{"formula": "PdTa3", "sg": "Pm-3n", "xc": "vdW-DF-C09", "formation energy per atom [eV/atom]": -0.2}
{"formula": "C2N2Ru3Ti", "sg": "I4/mmm", "xc": "PET-MAD-S 1.6 (machine-learned potential)", "formation energy per atom [eV/atom]": 0.1}
{"formula": "GeSi5Sn2", "sg": "Cmm2", "xc": "r²SCAN+SOC", "formation energy per atom [eV/atom]": 0.1}
{"formula": "AsGeSe", "sg": "Pnna", "xc": "DFT-PBEsol", "remark": "doubtful: it includes the strain energy of another functional's geometry", "formation energy per atom [eV/atom]": -0.1}
{"formula": "H4PtSr", "sg": "Immm", "xc": "DFT-PBEsol", "formation energy per atom [eV/atom]": -0.6}
{"formula": "Ag2CdCl6Sr", "sg": "R3", "xc": "SCAN", "remark": "doubtful: it includes the strain energy of another functional's geometry", "formation energy per atom [eV/atom]": -1.5}
{"formula": "InAl2NP2", "sg": "Cm", "xc": "r²SCAN+SOC", "formation energy per atom [eV/atom]": -0.6}
{"formula": "Ge2HfO8Ti", "sg": "Cm", "xc": "DFT-HSE06", "formation energy per atom [eV/atom]": -2.5}
{"formula": "Ag2CdThTe4", "sg": "P2/m", "xc": "r²SCAN+SOC", "remark": "doubtful: it includes the strain energy of another functional's geometry", "formation energy per atom [eV/atom]": -0.6}
{"formula": "HfSe3TeZr", "sg": "P3m1", "xc": "DFT-HSE06", "remark": "doubtful: it includes the strain energy of another functional's geometry", "formation energy per atom [eV/atom]": -1.4}
{"formula": "MgCdSn2Bi4", "sg": "I-4", "xc": "SevenNet-l3i5 (machine-learned potential)", "formation energy per atom [eV/atom]": 0.1}
{"formula": "AgIn5Te8", "sg": "P-42m", "measured": "formation enthalpy = -507.1 kJ/mol (powder, 298 K, solid-state EMF at 420-489 K)", "xc": "DFT-r2SCAN", "formation energy per atom [eV/atom]": -0.4}
{"formula": "CaLaTeSe", "sg": "R3m", "xc": "rev-vdW-DF2", "formation energy per atom [eV/atom]": -1.8}
{"formula": "Al3As4Ga3P2", "sg": "P3m1", "xc": "DFT (LDA)", "remark": "doubtful: it includes the strain energy of another functional's geometry", "formation energy per atom [eV/atom]": -0.4}
{"formula": "CaCoP2Rh", "sg": "I-4m2", "xc": "SevenNet-0 (machine-learned potential)", "formation energy per atom [eV/atom]": -0.9}
{"formula": "Y2O2S (yttrium oxysulfide)", "sg": "C2/c", "xc": "DFT-r2SCAN", "formation energy per atom [eV/atom]": -3.4}
{"formula": "MgZn3SeTe2S", "sg": "Pm", "xc": "DFT-HSE06", "formation energy per atom [eV/atom]": -0.8}
{"formula": "HgIO2Sb", "sg": "P21/m", "xc": "DFT (LDA)", "remark": "doubtful: it includes the strain energy of another functional's geometry", "formation energy per atom [eV/atom]": -0.9}
{"formula": "LaMg2Pd2", "sg": "I4/mmm", "xc": "DFT-r2SCAN", "formation energy per atom [eV/atom]": -0.7}
{"formula": "CaMgS2", "sg": "R-3m", "xc": "DFT-r2SCAN", "formation energy per atom [eV/atom]": -2.0}
{"formula": "Ti2GeC", "sg": "R3m", "xc": "PET-OMat-S (machine-learned potential)", "formation energy per atom [eV/atom]": -0.8}
{"formula": "Bi2InTe4Cl", "sg": "C2/m", "xc": "rev-vdW-DF2", "remark": "doubtful: it includes the strain energy of another functional's geometry", "formation energy per atom [eV/atom]": -0.3}
{"formula": "InSi2Zr", "sg": "P4/mmm", "xc": "LAK", "formation energy per atom [eV/atom]": 0.1}
{"formula": "Ti2TaRh3", "sg": "P4/mmm", "xc": "DFT (LDA)", "remark": "doubtful: it includes the strain energy of another functional's geometry", "formation energy per atom [eV/atom]": -0.6}